Hg2C2S3I4 (P21/c): calculated and measured properties

Volume. Calculations give 29.43 Å³/atom with r2SCAN+rVV10. In the lab it is 29.33 Å³/atom (173 K, diffraction).